With r²SCAN+D3(BJ)-ATM+SOC, we obtain for BaMg2O7Si2 (C2/c, monoclinic) (uniaxial strain ε = -2% along [100]) a volume of 12.9 Å³ per atom. When unstrained BaMg2O7Si2 (C2/c) is measured, the volume is 13.19 Å³/atom (diffraction).

Calculations on C2HgN2 (I-42d) with LMBJ yield a calculated band gap of 6.05 eV.

With HSEsol, we obtain for SrPbMgH6 (P3m1) a calculated band gap of 1.88 eV.

Calculations on cuprous cyanide (P6mm, hexagonal) (biaxial ε∥ = -1.2%, (11-20) plane) with DFT (PBEsol) yield a calculated band gap of 0.76 eV.

With vdW-DF3-opt2, we obtain for Cu6Ni (C2/m, monoclinic) (uniaxial strain ε = +1.5% along [010]) a density of states within about 0.2 eV of the Fermi level of 0.421 states/eV per atom.

Calculations on NbCo8 (I4/mmm) (on the lattice of MnCo8) with r2SCAN meta-GGA yield a calculated band gap of 0.00 eV.

Calculations on ordered W0.6Mo0.4Ru (P4/mmm, tetragonal) (in the unit cell of Nb3Mo2Ru5) with HSE06 hybrid DFT yield a calculated band gap of 0.00 eV.

With rev-vdW-DF2, we obtain for ordered In0.5Ga0.5S (P3m1, trigonal) a volume of 24.1 Å³ per atom.

With DFT (PBEsol), we obtain for HfO4Sr2 (I4/mmm, tetragonal) (pressure: 15 GPa) a volume of 13.7 Å³ per atom.

Calculations on AgBaCrTe3 (P21/m, monoclinic) (ferromagnetic order) with DFT (PBEsol) yield a net moment of 0.50 μB per atom.

Calculations on Al2AsB2Sb3 (Fmm2, orthorhombic) with r2SCAN meta-GGA (remark: doubtful: the gap is so narrow that the bands may be crossed or inverted) yield a calculated band gap of 0.03 eV.

With optB86b-vdW, we obtain for Nb3Cr2Mo4 (P-3m1) (on the lattice of Nb3W2Mo4) (remark: doubtful) a density of states within about 0.2 eV of the Fermi level of 0.685 states/eV per atom.

Calculations on As2O7Si (P63/m, hexagonal) with DFT-LDA yield a calculated band gap of 3.38 eV.

With PBEsol+DMFT, we obtain for Al5TiW2 (P4/mmm, tetragonal) (uniaxial strain ε = +0.5% along [110]) a largest lasting moment of a d shell in the paramagnet of 0.162 μB, a largest instantaneous moment of a d shell of 1.581 μB and a mass enhancement of the quasiparticles of 1.057.

With DFT (PBEsol), we obtain for AlHfO6Ta (P42nm, tetragonal) a mean electron mass of 0.99 electron masses.

Calculations on HfVSe3Te (Pm) (on the lattice of HfTaSe3Te) with rVV10 yield a net moment of 0.21 μB per atom.

With DFT (PBEsol), we obtain for RuAg6Pd2 (Immm) (remark: doubtful) a density of states within about 0.2 eV of the Fermi level of 0.803 states/eV per atom and a largest spin moment on one atom of 1.465 μB.

With rev-vdW-DF2, we obtain for PtS2Se2Ta (C2/m, monoclinic) a volume of 20.9 Å³ per atom.

Calculations on Au2BiSr2 (P4/mbm, tetragonal) with DFT (PBEsol) (remark: without LO-TO splitting) yield a top optical phonon of 142 cm⁻¹.

Calculations on C5H3BrOS (P21/c, monoclinic) with r²SCAN+D3(BJ) yield a calculated band gap of 2.72 eV.

Calculations on PbFCl-type FNdS with M08-HX yield a calculated band gap of 4.08 eV. Measurements on it find an optical gap of 2.6 eV (tetragonal, PbFCl type, diffuse reflectance).

Calculations on AuTi3 (P4/mmm, tetragonal) with DFT (PBEsol) yield a volume of 16.5 Å³ per atom. Experiment gives AuTi3 (Pm-3m) a volume of 17.83 Å³/atom (diffraction).

Calculations on calcium nickel nitride (P4/mmm, tetragonal) with DFT (PBEsol) yield a density of states within about 0.2 eV of the Fermi level of 0.493 states/eV per atom, a mean Fermi velocity of 4.618 10⁵ m/s, a shear modulus (Hill average) of 59.51 GPa, a Young's modulus (Hill average) of 151.4 GPa, an elastic constant C11 of 150.3 GPa and an elastic constant C12 of 65.13 GPa.

Calculations on CGe3Si2 (P3m1, trigonal) (strained +3% in shear between [11-20] and [0001]) with DFT (PBEsol) yield a density of states within about 0.2 eV of the Fermi level of 0.137 states/eV per atom, an energy relative to the unstrained cell of 2.600 meV/atom and a shear stress of 1.544 GPa.

Calculations on In2AsP (Imma) with DFT-LDA (remark: doubtful: it includes the strain energy of another functional's geometry) yield an energy of formation of -0.05 eV per atom.

With r²SCAN+D3(BJ), we obtain for C7H9NO2Se (P1) a volume of 9.7 Å³ per atom.

With DFT (PBEsol), we obtain for ordered NaIn0.5Al0.5Se2 (I-4, tetragonal) a density of 3.763 g/cm³, a mean distance to the nearest neighbour of 2.539 Å, a lattice constant a of 6.716 Å, a lattice constant c of 9.855 Å and a mean distance from the Al site to its 4 nearest neighbours of 2.390 Å.

Calculations on MgCd4Zn2Te7 (Imm2) with DFT (PBEsol) yield an energy of formation of -0.44 eV per atom.

Calculations on Cu3F3O3Te (R3, rhombohedral) with DFT (PBEsol) (remark: without LO-TO splitting) yield a top optical phonon of 551 cm⁻¹.

With DFT (PBEsol), we obtain for CoSi2 (I4/mcm) an energy of formation of -0.47 eV per atom. As measured, CoSi2 (Fm-3m) has a formation enthalpy of -102.9 kJ/mol, or -0.3555 eV/atom.

Calculations on PuIn2 (Cmmm) with PBEsol+SOC (remark: not the ground state) yield a density of states within about 0.4 eV of the Fermi level of 1.832 states/eV per atom, a largest spin moment on one atom of 4.763 μB and a largest orbital moment on one atom, in size of 2.519 μB.

Calculations on GaPW (C2, monoclinic) with MS2 (remark: doubtful: it includes the strain energy of another functional's geometry) yield an energy of formation of -0.02 eV per atom.